With PBE, we obtain for ottemannite tin sesquisulfide [Pnma] (+2.25% shear strain between [010] and [001]) (remark: doubtful) a m_e* of 0.82 mₑ.
Calculations on PdFe2 [Fmmm] (on the lattice of MnFe2) with PBEsol yield an electronic DOS in a window of about ±0.2 eV centered on the Fermi energy of 0.985 states/eV per atom, an average v_F of 3.788 10⁵ m/s, a spin polarization P close to the Fermi level of 4.97 % and a largest single-site spin moment (m_max) of 2.360 Bohr magnetons.
Calculations on cadmium oxide [Fm-3m] (+1.6% uniaxial strain along [110]) with PET-OMat-S (machine-learned potential) (remark: without LO-TO splitting) yield a highest optical phonon frequency at Γ of 248 1/cm. Experiment gives unstrained CdO (rocksalt, Fm-3m) a highest zone-centre phonon of 262 cm⁻¹ (infrared measurements).
Calculations on In5AlP5As [P3m1] (+2.4% uniaxial strain along [1-100]) with GFN1-xTB (tight binding) yield a V/N of 26.0 A^3/atom.